Computed values

PBEsol predicts that TaCo2Al (P4/mmm) has a speed of sound (shear waves, polycrystal) of 2.499 km s⁻¹ and a θD^el of 357.7 K. PBEsol predicts that ordered Sn0.25Si0.75O2 (Immm, No. 71) has a speed of sound (shear waves, polycrystal) of 5.404 km s⁻¹ and a θD^el of 861.1 K. PBEsol+D3(BJ) predicts that Cd3HgS2Se2 (Pmm2, No. 25) has a speed of sound (shear waves, polycrystal) of 1.413 km s⁻¹ and a θD^el of 160.9 K. PBE predicts that ScInN2 (Imma) has a speed of sound (shear waves, polycrystal) of 4.084 km s⁻¹ and a θD^el of 585.3 K. PBEsol gives intermetallic MnFe3 (Pmm2, No. 25) a speed of sound (shear waves, polycrystal) of 4.650 km s⁻¹ and a θD^el of 714.8 K. SevenNet-l3i5 (machine-learned potential) predicts that the titanium vanadium molybdenum nitride TiV2MoN4 (P-3m1, No. 164) (ordered, space group P-3m1, 9% unlike pairs) has a speed of sound (shear waves, polycrystal) of 3.236 km s⁻¹ and a θD^el of 512.3 K. MACE-MPA-0 (machine-learned potential) gives ordered Ta0.5Nb0.5C (P-3m1, No. 164) a speed of sound (shear waves, polycrystal) of 4.233 km s⁻¹ and a θD^el of 624.8 K. SevenNet-0 (machine-learned potential) gives Sc2InGaO6 (R32) (R32 order with 100% unlike pairs) a speed of sound (shear waves, polycrystal) of 3.431 km s⁻¹ and a θD^el of 503.3 K. PBE gives Hf2N2O (Imm2, No. 44) a speed of sound (shear waves, polycrystal) of 1.852 km s⁻¹ and a θD^el of 226.9 K. PET-OMAD-S (machine-learned potential) predicts that copper thiophosphate (P21, No. 4) has a speed of sound (shear waves, polycrystal) of 2.300 km s⁻¹ and a θD^el of 298.4 K. SevenNet-l3i5 (machine-learned potential) gives wurtzite Si0.5Ge0.5 (P63mc, No. 186) a speed of sound (shear waves, polycrystal) of 3.178 km s⁻¹ and a θD^el of 376.3 K. PBEsol predicts that SnGe2SiO8 (P2/m, No. 10) has a speed of sound (shear waves, polycrystal) of 4.617 km s⁻¹ and a θD^el of 717.3 K. r2SCAN predicts that ordered AlP0.25As0.75 (P-4m2, No. 115) has a speed of sound (shear waves, polycrystal) of 3.702 km s⁻¹ and a θD^el of 434.9 K. r2SCAN predicts that the aluminum indium phosphide Al5InP6 (P31m, No. 157) has a speed of sound (shear waves, polycrystal) of 4.080 km s⁻¹ and a θD^el of 487.5 K. PBE predicts that NaKH2S2 (Pm, No. 6) has a speed of sound (shear waves, polycrystal) of 1.825 km s⁻¹ and a θD^el of 216.5 K. PBEsol predicts that the cadmium zinc gallium oxide CdZnGa4O8 (F-43m, No. 216) has a speed of sound (shear waves, polycrystal) of 3.195 km s⁻¹ and a θD^el of 480.5 K. SevenNet-0 (machine-learned potential) predicts that the indium scandium oxide In3ScO6 (R32, No. 155) has a speed of sound (shear waves, polycrystal) of 3.020 km s⁻¹ and a θD^el of 429.4 K. PBE gives GaBP2 (P-4m2) a speed of sound (shear waves, polycrystal) of 4.630 km s⁻¹ and a θD^el of 605.6 K. PBEsol predicts that titanium monosilicide (Cmmm, No. 65) has a speed of sound (shear waves, polycrystal) of 3.608 km s⁻¹ and a θD^el of 497.8 K. PBEsol predicts that GaInAsP (Pmm2, No. 25) has a speed of sound (shear waves, polycrystal) of 2.691 km s⁻¹ and a θD^el of 309.3 K. PET-OMat-S (machine-learned potential) predicts that CdMgHg2STe3 (Amm2) has a speed of sound (shear waves, polycrystal) of 1.507 km s⁻¹ and a θD^el of 156.5 K. In the lab, Si (Ia-3) shows a Debye temperature of 517 K (polycrystal, calorimetric, low-temperature heat capacity). In the lab, Si (Fd-3m) shows a transverse speed of sound of 5.41 km/s. SCC-DFTB (tight binding) predicts that silicon (Ia-3, No. 206) has a speed of sound (shear waves, polycrystal) of 4.811 km s⁻¹ and a θD^el of 601.6 K. r2SCAN predicts that intermetallic ThAu (Cmcm, No. 63) has a speed of sound (shear waves, polycrystal) of 1.312 km s⁻¹ and a θD^el of 149.0 K. Measurements on Cu2SnS3 (phase not stated) find a Debye temperature of 218 K. SevenNet-l3i5 (machine-learned potential) predicts that dicopper tin trisulfide (Cm, No. 8) (chemically ordered, Cm) has a speed of sound (shear waves, polycrystal) of 1.931 km s⁻¹ and a θD^el of 236.5 K.